## cuprite Cu₂O
HSE06 results
computed direct band gap: 1.958 eV
expt.: band gap = 2.0 eV (bulk)

## SrMgF₄ (010) (Cmc2₁, No. 36), 7.4 Å thin film
GGA-PBE results
computed direct band gap: 6.302 eV

## Ga₂SeS (Cm, No. 8), two-dimensional crystal, 1-layer-thick film
PBE+D3(BJ) results
computed direct band gap: 2.324 eV

## Pb2SeTe (R-3m), (11-20) surface, 9.0 Å film
HSE06@PBE results
computed direct band gap: 1.506 eV
expt.: bulk PbSe0.5Te0.5 (alloy, Fm-3m): band gap = 0.3 eV (300 K, optical gap)